AlSb (F-43m), (1 1 0) facet, 13.2 Å film; SCAN (remark: doubtful: it includes the strain energy of another functional's geometry); surface energy γ: 0.69 J/m^2
Ca<sub>2</sub>F<sub>6</sub>Pb (P-3m1), (10-10) facet, 3.5 Å film; RPBE; EA: 3.09 eV
MnP-type PW (Pnma), (0 0 1) facet, 9.3 Å film; vdW-DF-cx; average DOS within approximately ±0.2 eV of the Fermi level: 0.586 states/eV per atom
CuZnO2 (R3m), In substituting for Zn, 14.3% In; r2SCAN; average DOS within approximately ±0.4 eV of the Fermi level: 0.544 states/eV per atom
AgAl<sub>5</sub>Ta<sub>2</sub> (P4/mmm), mercury at the aluminum position (next to 2 Ag, 6 Al and 4 Ta), 1 in 20; SCAN; average DOS within approximately ±0.4 eV of the Fermi level: 0.538 states/eV per atom
ordered W<sub>0.5</sub>Mo<sub>0.5</sub>S<sub>2</sub> (P-3m1), neutral molybdenum-site vacancy, 48-atom cell, from the pure elements; PBE+D3(BJ); E<sub>form</sub>: 6.91 eV
CrV (Pm-3m); vdW-DF-cx (remark: doubtful: it includes the strain energy of another functional's geometry); mixing enthalpy (reference states: V and Cr, both in space group Im-3m): -86.48 meV/atom
Mg2CdZnO4 (P3m1), (11-20) surface, 8.2 Å film; PBE (remark: doubtful: it includes the strain energy of another functional's geometry); surface energy γ: 1.13 J/m^2
ordered Sc<sub>0.125</sub>Ga<sub>0.125</sub>Al<sub>0.75</sub>N (P1); LDA; E<sub>f</sub>: -1.79 eV per atom
CdPbTe<sub>2</sub> (R-3m), (11-20) facet, 9.0 Å film; RPBE; computed min. direct gap: 1.299 eV
wurtzite CdS (P63mc), neutral S vacancy, 36-atom cell; r2SCAN0; computed largest gap near E<sub>F</sub>: 3.497 eV; computed E<sub>LUMO</sub> − E<sub>HOMO</sub>: 3.497 eV [lab value: undoped CdS (P63mc): band gap 2.42 eV]
D019 Mg<sub>0.25</sub>Cd<sub>0.75</sub> (P6<sub>3</sub>/mmc), (0001) facet, 10.0 Å film; LDA (remark: doubtful: it includes the strain energy of another functional's geometry); surface energy γ: 0.68 J/m^2
Au<sub>5</sub>Li<sub>2</sub> (C2/m), (1 0 0) facet, 9.4 Å film; PW91; computed bandgap: 0.00 eV
Al3P2As (C222), neutral As-on-Al antisite (next to 2 As and 2 P), 24-atom cell; PBE+D3; total magnetic moment per cell: 0.000 μ_B; largest on-site spin moment: 0.000 μ_B
ordered In<sub>0.5</sub>Ga<sub>0.5</sub>S<sub>0.5</sub>Se<sub>0.5</sub> (R3m), nanosheet, 2 layers; PBE+D3(BJ); cleaving energy: 0.32 J/m^2
Sn2Ge2Se3S5, sheet; SCAN (remark: doubtful); VBM depth below vacuum: 6.46 eV
Na<sub>2</sub>O<sub>4</sub>Se (Fddd); LDA; V/N: 13.2 Å³/atom [lab value: volume 13.94 Å³/atom (diffraction)]
Ru<sub>2</sub>TaTi (Fm-3m), (1 1 0) facet, 8.8 Å film; LDA (VWN) (remark: doubtful); average DOS within approximately ±0.2 eV of the Fermi level: 0.731 states/eV per atom
DyLuZn<sub>17</sub> (R3m); PET-OMat-S (machine-learned potential); V/N: 16.0 Å³/atom
Ag<sub>3</sub>Pd (P-6m2), (11-20) facet, 8.4 Å film; MACE-MPA-0 (machine-learned potential); surface energy γ: 0.99 J/m^2
BrNTi<sub>2</sub> (P-6m2), under -1% of biaxial strain in the (0001) plane (on the ordered crystal's own axes); r2SCAN; average DOS within approximately ±0.4 eV of the Fermi level: 0.504 states/eV per atom
ordered GaP<sub>0.2</sub>As<sub>0.8</sub> (R3m); PET-OMat-S (machine-learned potential); V/N: 23.2 Å³/atom
AlO<sub>3</sub>Sc (R3), manganese at the scandium position (site 2 of 2), 1 in 8; RPBE (remark: doubtful: it includes the strain energy of another functional's geometry); substitution energy: 4.55 eV
rutile GeO<sub>2</sub> (P4<sub>2</sub>/mnm), (1 0 0) facet, 6.7 Å film; MACE-MPA-0 (machine-learned potential); surface energy γ: 0.90 J/m^2